DFT results

According to PBE, Mg4As2O9 (P-3c1) (same cell size and shape as Mg4Ta2O9) has a calculated minimum vertical band gap of 2.565 eV. At the HSE06@PBE level, Al2BiLaO6 (P4_2/mcm) shows a calculated minimum vertical band gap of 4.412 eV. According to HSE06, Ti2LaKO6 (Amm2) ((001) in-plane biaxial strain of +1%) has a calculated minimum vertical band gap of 3.573 eV. According to LDA, Al2GaP3 (P3m1) (biaxially strained by -2.4% in the (0001) plane, cell otherwise fixed) has a calculated minimum vertical band gap of 2.362 eV. According to PBEsol, wurtzite ZnS (P6_3mc) ((0001) in-plane biaxial strain of +2%) has a calculated minimum vertical band gap of 1.815 eV. As measured, unstrained ZnS (2H, P63mc) has a band gap of 3.91 eV (2 K, gap at Gamma). At the GW (G₀W₀@PBE) level, HgS (P3_221) shows a calculated minimum vertical band gap of 3.034 eV. In the lab, it shows a band gap of 2.0 eV. At the mBJ level, SnPbF4 (P2_1) shows a calculated minimum vertical band gap of 4.740 eV. As measured, SnPbF4 (fluorite, Fm-3m) has a band gap of 3.5 eV (quenched to room temperature). At the SCAN level, LuBi2O4Br (P4/mmm) shows a calculated minimum vertical band gap of 2.060 eV. At the GFN1-xTB (tight binding) level, 2H-WSe2 (P6_3/mmc) shows a calculated minimum vertical band gap of 1.971 eV. As measured, WSe2 (P63/mmc) has a smallest direct gap of 1.62 eV (300 K, piezoreflectance). At the mBJ level, SnCSi2O8 (Imm2) shows a calculated minimum vertical band gap of 3.962 eV. According to r²SCANh, GeBi2S2Te2 (R3m) has a calculated minimum vertical band gap of 1.057 eV. At the rSCAN level, ZnSiN2 (R-3m) shows a calculated minimum vertical band gap of 3.253 eV. According to HSEsol, 2H delafossite GaCuO2 ((0001) in-plane biaxial strain of +3%) has a calculated minimum vertical band gap of 3.246 eV. In experiments on unstrained GaCuO2 (Pna21), the band gap is 1.47 eV (powder, diffuse reflectance absorption edge). According to LDA, TiSnPb2O6 (Pmm2) (same cell size and shape as Ba2SnTiO6) has a calculated minimum vertical band gap of 1.766 eV. At the PBE+D3(BJ) level, 1T-SnSSe shows a calculated minimum vertical band gap of 1.233 eV. At the HSE06 level, Ba3Hf2O7 (I4/mmm) (at 1.5 GPa) shows a calculated minimum vertical band gap of 5.310 eV. At the HSE06@PBE level, WMoSe2Te2 (P-6m2) (+2.25% uniaxial strain along [1-100], other dimensions held) shows a calculated minimum vertical band gap of 1.040 eV. According to PBE+D3, CdMgAs2O7 (C2) has a calculated minimum vertical band gap of 2.240 eV. At the HSE03 level, SnZrPb2O6 (Pm) (same cell size and shape as Pb2ZrTiO6) shows a calculated minimum vertical band gap of 3.251 eV. At the HSE06@PBE level, HgRbF3 (Pm-3m) (biaxially strained by +3% in the (001) plane, cell otherwise fixed) shows a calculated minimum vertical band gap of 4.561 eV. At the HSE06@PBE level, AlGaO3 (Pnma) shows a calculated minimum vertical band gap of 4.465 eV. As measured, AlGaO3 (alloy, R-3c) has a band gap of 6.45 eV (film, XPS energy-loss onset). At the PW91 level, rhombohedral TiBaO3 (R3m) (biaxially strained by +3% in the (0001) plane, cell otherwise fixed) shows a calculated minimum vertical band gap of 3.240 eV. As measured, unstrained TiBaO3 (tetragonal, P4mm) has a smallest direct gap of 3.05 eV (single crystal, 298 K, from k^2 extrapolation, optical absorption edge). At the GW (G₀W₀@PBE) level, MgNaAs (P4/nmm) shows a calculated minimum vertical band gap of 1.695 eV. According to HSE06, TaAgO3 (R-3c) has a calculated minimum vertical band gap of 3.292 eV. At the HSE06@PBE level, vacancy-ordered double perovskite SnCs2I6 shows a calculated minimum vertical band gap of 0.965 eV. At the PBE level, Cd2SSe (R3m) shows a calculated minimum vertical band gap of 0.572 eV. According to PBE0@PBE, Ga5InN6 (Cm) (under uniaxial strain of +3% in the [100] direction, other dimensions fixed) has a calculated minimum vertical band gap of 2.798 eV. At the HSE06@PBE level, Hf2LaKO6 (Fm-3m) (under 3 GPa pressure) shows a calculated minimum vertical band gap of 4.966 eV. At the GW (G₀W₀@LDA) level, cubic TiSrO3 (Pm-3m) shows a calculated minimum vertical band gap of 3.678 eV. Experimentally, TiSrO3 (Pm-3m) has a smallest direct gap of 3.77 eV (cubic perovskite, single crystal, 300 K, spectroscopic ellipsometry). At the HSE06@PBE level, MoMgPb2O6 (I4/m) ((001) in-plane biaxial strain of -2%) shows a calculated minimum vertical band gap of 3.551 eV. According to GW (G₀W₀@PBE), Li5NaP2 (P3m1) has a calculated minimum vertical band gap of 2.531 eV. According to PBE0@PBE, Li2CdSnS4 (Pmn21) has a calculated minimum vertical band gap of 3.744 eV. When it is measured, the band gap is 3.26 eV (powder, diffuse reflectance).